PET-OMat-S (machine-learned potential) gives ZnLiPO4 (I-4, No. 82) (remark: without LO-TO splitting) a top zone-centre optical mode of 973 1/cm.
PBEsol gives Al5Ni (C2/m, No. 12) (+3% isotropic strain within the (001) plane) (remark: doubtful) a strain energy E_s of 13.10 meV/atom.
PBE gives InF3 (Pm-3m) (-3% biaxial strain in the (110) plane, other dimensions held) an average in-plane normal stress (+ tensile, − compressive) of -6.754 GPa.
PBE gives NiMgF4 (Cmmm, No. 65) a computed band gap of 1.42 eV.
r2SCAN predicts that Mg6ZnO7 (R-3m) (-1% uniaxial strain along [11-20]) has a volume of 9.3 Å^3/atom.
vdW-DF-cx gives Mo3W4 (I4mm, No. 107) (remark: doubtful: it includes the strain energy of another functional's geometry) an enthalpy of formation of 0.37 eV/atom.
MACE-MPA-0+D3(BJ) (machine-learned potential) gives BiSbSe3 (R3m, No. 160) a volume of 27.3 Å^3/atom.
PET-OMat-S (machine-learned potential) gives ZrTi7N8 (C2/m) (-1% biaxial strain in the (001) plane) a volume of 9.8 Å^3/atom.
PBE gives Hf3N2 (R3m, No. 160) (-1.6% isotropic strain within the (10-10) plane) a lattice constant c of 23.44 Å, a ρ of 13.68 g/cc, a mean nearest-neighbour distance of 2.226 Å, a distance from nitrogen to the closest atom in its first coordination shell of 2.210 Å, a d_max from N to its first coordination shell of 2.327 Å and a lattice strain Δd/d_0 of the (10-10) planes of 1.051 %.
GFN1-xTB (tight binding) gives ordered W0.25Mo0.75S2 (P-6m2, No. 187) (remark: doubtful: it relaxed to a cell whose proportions differ from the given one's by over 8%; without LO-TO splitting) a top zone-centre optical mode of 443 1/cm.
r2SCAN gives SnPb2Hg (Cm, No. 8) a total density of states (TDOS) at E_F of 0.498 states/eV per atom and an average electron speed at the Fermi level of 10.32 10⁵ m/s.
PBEsol predicts that CrMo2Hf (P2/m, No. 10) has a distance from molybdenum to the closest atom in its first coordination shell of 2.632 Å and a d_max from Mo to its first coordination shell of 3.289 Å.
PBEsol predicts that FeBiO3 (Pm-3m) (remark: doubtful) has an enthalpy of formation of -1.12 eV/atom.
PBEsol gives Co3RhFe4 (P4/mmm, No. 123) (-1.2% isotropic strain within the (001) plane) a lattice constant a of 3.966 Å, a lattice constant c of 5.822 Å, a ρ of 9.124 g/cc, a mean nearest-neighbour distance of 2.442 Å, a distance from cobalt to the closest atom in its first coordination shell of 2.423 Å and a d_max from Co to its first coordination shell of 2.497 Å.
When InPd (Pm-3m) is measured, a = 3.243 Å. PBEsol predicts that CsCl-type InPd has a lattice constant a of 3.249 Å, a ρ of 10.71 g/cc, a mean nearest-neighbour distance of 2.814 Å, a distance from indium to the closest atom in its first coordination shell of 2.814 Å and a d_max from In to its first coordination shell of 2.814 Å.
r2SCAN predicts that Li2InSn (Fm-3m) (at 2 GPa) has a volume of 18.6 Å^3/atom.
PW91 gives ordered Cd0.5Hg0.5S0.5Te0.5 (P3m1, No. 156) (+1% isotropic strain within the (0001) plane) a volume of 31.8 Å^3/atom.
r2SCAN predicts that rorisite (CaFCl) has a computed E_g (direct) of 6.429 eV.
PBEsol predicts that GeSb2Te4 (R-3m) (-1% uniaxial strain along [1-100]) (remark: doubtful) has an electronic density of states near the Fermi level (within about 0.2 eV) of 0.323 states/eV per atom.
LDA predicts that a two-dimensional crystal of GeBiSbTe4 (uniaxial strain ε_xx = +1.5%, x ∥ shortest lattice vector) (remark: doubtful: the gap is so narrow that the bands may be inverted) has an effective mass of electrons of 0.10 m_0.
vdW-DF-C09 gives Pb3C2Ge (Imm2) a minimum optical phonon frequency ω_min at the Γ point (imaginary modes negative) of 40.84 1/cm.
PBE gives MoW2Nb3 (P3m1, No. 156) ([11-20] axis strained by +1.6%, remaining dimensions unchanged) a mean nearest-neighbour distance of 2.786 Å, a distance from tungsten to the closest atom in its first coordination shell of 2.782 Å and a d_max from W to its first coordination shell of 2.831 Å.
PBEsol predicts that ordered Sc0.4Ga0.4Al0.2N (R3m, No. 160) has a reciprocal of the direction-averaged inverse hole effective mass of 0.674 m_0.
MACE-MPA-0 (machine-learned potential) gives Al6Zn3Nb4Si3 (Pmm2, No. 25) (-1% isotropic strain within the (010) plane) a volume of 14.8 Å^3/atom.